Calculated properties

Within SevenNet-0 (machine-learned potential), SnZrSe2S2 (P-4) ((110) in-plane biaxial strain of +2.4%) is found to have a volume per atom of 33.8 Å^3/atom.
Within PBEsol, HfTa2TiO8 (P2/m) (at 5 GPa) is found to have a volume per atom of 11.3 Å^3/atom.
Within MACE-MPA-0 (machine-learned potential), ordered TiGe0.4Si0.6 (P2/m) is found to have a volume per atom of 14.8 Å^3/atom.
WC-type MoP was studied in LDA, where its volume per atom equals 13.9 Å^3/atom. Experiment gives it a volume of 14.35 Å³/atom (diffraction).
CoGeO3 (R32) (spins ferromagnetic) was studied in PBEsol, where its volume per atom equals 9.6 Å^3/atom. In experiments on CoGeO3 (C2/c), the volume is 11.11 Å³/atom (diffraction).
Within r2SCAN, MnO (R-3m) (-3.6% biaxial strain in the (0001) plane) is found to have a volume per atom of 10.3 Å^3/atom. Measurements on unstrained MnO (Fm-3m) find a volume of 10.99 Å³/atom (diffraction).
Within HSE06+D3(BJ), ReF6 (R-3) is found to have a volume per atom of 15.3 Å^3/atom.
Within r2SCAN, Cu6Ge (R-3m) is found to have a volume per atom of 12.0 Å^3/atom.
Cd5ZnBa5 (Amm2) ((001) in-plane biaxial strain of -1%) was studied in PBEsol, where its volume per atom equals 33.1 Å^3/atom.
Fe3PtNi4 (Pmmm) was studied in PET-OMat-S (machine-learned potential), where its volume per atom equals 11.9 Å^3/atom.
Within rev-vdW-DF2, MoNbSe4 (Cmm2) is found to have a volume per atom of 21.1 Å^3/atom.
Within MACE-MPA-0 (machine-learned potential), Ga3HgIr4 (P4/mmm) is found to have a volume per atom of 15.1 Å^3/atom.